Calculated properties

Compound  Symmetry  System  Functional  Remark  Result  lab value
thortveitite-type scandium disilicate  -  Li$_\text{Si}$ center, substituted fraction x = 1/6  rSCAN  -  theoretical largest energy gap near the Fermi level 3.453 eV; theoretical energy gap between occupied and unoccupied states 0.865 eV  -
BaNiO3  P63mc  -  sX-LDA  -  theoretical largest energy gap near the Fermi level 3.124 eV; theoretical energy gap between occupied and unoccupied states 3.124 eV  -
SrAgP  P6$_3$/mmc, No. 194  -  r2SCAN+D3(BJ)  -  theoretical largest energy gap near the Fermi level 0.609 eV; theoretical energy gap between occupied and unoccupied states 0.609 eV  -
ZrRuIrAl  F-43m  Co substituting for Ru, 1 in 8  HSE  -  theoretical largest energy gap near the Fermi level 0.503 eV; theoretical energy gap between occupied and unoccupied states 0.000 eV; net magnetic moment of the simulation cell (spin only) 1 Bohr magnetons; largest local spin magnetic moment μ$_{spin}$ 1.667 Bohr magnetons  -
cubic perovskite BZO  -  Cs$_\text{Ba}$ center, substituted fraction x = 1/8  DFT-LDA  -  theoretical largest energy gap near the Fermi level 3.171 eV; theoretical energy gap between occupied and unoccupied states 0.000 eV  BaZrO3 (Pm-3m): optical gap 4.76 eV (assuming an indirect gap, at an unstated temperature, from a Tauc plot of transmission, on a single crystal)
LaAlTe2  Pm  P substituting for Te (next to 1 Al), 1 in 12  r²SCAN  -  theoretical largest energy gap near the Fermi level 0.366 eV; theoretical energy gap between occupied and unoccupied states 0.000 eV  -
BaRhBiO6  P312  neutral Ba interstitial, 27-atom cell  TPSSh  -  theoretical largest energy gap near the Fermi level 0.765 eV; theoretical energy gap between occupied and unoccupied states 0.000 eV; net magnetic moment of the simulation cell (spin only) 4 Bohr magnetons; largest local spin magnetic moment μ$_{spin}$ 0.783 Bohr magnetons  -
KClF$_6$  R$\bar{3}$, No. 148  Se$_\text{Cl}$ center, substituted fraction x = 1/4  HSE  doubtful  theoretical largest energy gap near the Fermi level 1.955 eV  -
Rb4PbBr6  R-3c  Se substituting for Br, 4.17% Se  HSE  -  theoretical largest energy gap near the Fermi level 3.128 eV; theoretical energy gap between occupied and unoccupied states 1.275 eV; net magnetic moment of the simulation cell (spin only) 1 Bohr magnetons; largest local spin magnetic moment μ$_{spin}$ 0.434 Bohr magnetons  -
Ga$_3$AlSe$_3$S  P6$_3$mc, No. 186  -  HISS  -  theoretical largest energy gap near the Fermi level 2.210 eV; theoretical energy gap between occupied and unoccupied states 2.210 eV  -
rock-salt KBr  Fm-3m  -  DD-RSH-CAM  -  theoretical largest energy gap near the Fermi level 7.783 eV; theoretical energy gap between occupied and unoccupied states 7.783 eV  band gap 7.5 eV
KNaLaTaO$_5$  P4/nmm, No. 129  -  r2SCAN0  -  theoretical largest energy gap near the Fermi level 6.161 eV; theoretical energy gap between occupied and unoccupied states 6.161 eV  -
CsK$_2$InCl$_6$  R3, No. 146  Ba$_\text{K}$ center (site 2 of 2), substituted fraction x = 1/6  HSE  -  theoretical largest energy gap near the Fermi level 2.920 eV; theoretical energy gap between occupied and unoccupied states 1.258 eV; net magnetic moment of the simulation cell (spin only) 1 Bohr magnetons; largest local spin magnetic moment μ$_{spin}$ 0.372 Bohr magnetons  -
Cs$_2$KRhF$_6$  Fm$\bar{3}$m, No. 225  neutral Cs$_\text{K}$ center, 40-atom supercell  DD-RSH-CAM  -  theoretical largest energy gap near the Fermi level 9.044 eV; theoretical energy gap between occupied and unoccupied states 9.044 eV  -
24R-SiC  R3m  -  HSE  -  theoretical largest energy gap near the Fermi level 2.606 eV; theoretical energy gap between occupied and unoccupied states 2.606 eV  band gap 2.73 eV (24-layer polytype, the lowest indirect exciton gap, at an unstated temperature)
LiSrCuF$_6$  P312, No. 149  neutral He$_\text{i}$ center, 27-atom supercell  DD-RSH-CAM  doubtful  theoretical largest energy gap near the Fermi level 9.569 eV  -
Hf$_2$ZrTiO$_8$  C2/m, No. 12  neutral v$_\text{O}$ center (next to 1 Hf, 1 Ti and 1 Zr), 36-atom supercell  HSE  -  theoretical largest energy gap near the Fermi level 3.324 eV; theoretical energy gap between occupied and unoccupied states 0.641 eV  -
MgCdSeTe  R3m, No. 160  -  CAM-B3LYP  -  theoretical largest energy gap near the Fermi level 4.256 eV; theoretical energy gap between occupied and unoccupied states 4.256 eV  -
Ni2SiO4  Fd-3m  Zr substituting for Ni, 1 in 16  BEEF-vdW  -  theoretical largest energy gap near the Fermi level 1.000 eV; theoretical energy gap between occupied and unoccupied states 0.000 eV  -
BiSF  -  atomically thin sheet  HSE  -  theoretical largest energy gap near the Fermi level 2.782 eV; theoretical energy gap between occupied and unoccupied states 2.782 eV  -
GaAl3PAs3  P3m1  -  r2SCAN+D3(BJ)  -  theoretical largest energy gap near the Fermi level 1.721 eV; theoretical energy gap between occupied and unoccupied states 1.721 eV  -
MgPb6S7  P-1  Te substituting for S (site 4 of 4), 1 in 14  HSE  -  theoretical largest energy gap near the Fermi level 1.277 eV; theoretical energy gap between occupied and unoccupied states 1.277 eV  -
Hf4ZrS5Se5  P3m1  -  HSE06+D3(BJ)  -  theoretical largest energy gap near the Fermi level 0.782 eV; theoretical energy gap between occupied and unoccupied states 0.782 eV  -
In$_2$Ga$_3$As$_3$Sb$_2$  Cm, No. 8  neutral In$_\text{Ga}$ center (next to 3 As and 1 Sb), 30-atom supercell  HSE  -  theoretical largest energy gap near the Fermi level 0.256 eV; theoretical energy gap between occupied and unoccupied states 0.256 eV  -
Li2ThTl2S4  C2/m  Bi substituting for S (next to 1 Li), 1 in 16  HSE  -  theoretical largest energy gap near the Fermi level 0.800 eV; theoretical energy gap between occupied and unoccupied states 0.566 eV; net magnetic moment of the simulation cell (spin only) 1 Bohr magnetons; largest local spin magnetic moment μ$_{spin}$ 0.325 Bohr magnetons  -
silicon dioxide  C2, No. 5  Se$_\text{Si}$ center (site 4 of 4), doped with 25% selenium  AM05  -  theoretical largest energy gap near the Fermi level 4.284 eV; theoretical energy gap between occupied and unoccupied states 4.284 eV  undoped SiO2 (phase not stated): band gap 9.0 eV (indirect)
W$_2$SSe$_3$  P3m1, No. 156  -  GW (G0W0@r2SCAN)  -  theoretical largest energy gap near the Fermi level 1.135 eV; theoretical energy gap between occupied and unoccupied states 1.135 eV  -
AuGaSe$_2$  P4$_2$/m, No. 84  -  HSE  -  theoretical largest energy gap near the Fermi level 3.375 eV; theoretical energy gap between occupied and unoccupied states 3.375 eV  -
AgHg$_2$I$_5$  P1, No. 1  neutral Hg$_\text{Ag}$ center, 32-atom supercell  HSE  -  theoretical largest energy gap near the Fermi level 1.823 eV; theoretical energy gap between occupied and unoccupied states 0.000 eV  -
zincblende cadmium selenide  -  Ga$_\text{Cd}$ center, substituted fraction x = 1/16  MS0  -  theoretical largest energy gap near the Fermi level 0.844 eV; theoretical energy gap between occupied and unoccupied states 0.000 eV  undoped CdSe (zincblende, F-43m): band gap 1.7 eV (300 K)
Zn$_2$Ta$_4$SO$_{11}$  Pm, No. 6  -  DD-r2SCANH  -  theoretical largest energy gap near the Fermi level 3.989 eV; theoretical energy gap between occupied and unoccupied states 3.989 eV  -
akimotoite (MgSiO3)  R-3  -  DD-r2SCANH  -  theoretical largest energy gap near the Fermi level 10.23 eV; theoretical energy gap between occupied and unoccupied states 10.23 eV  MgSiO3 (enstatite, Pbca): band gap 8.8 eV (300 K, normal-incidence specular reflectance)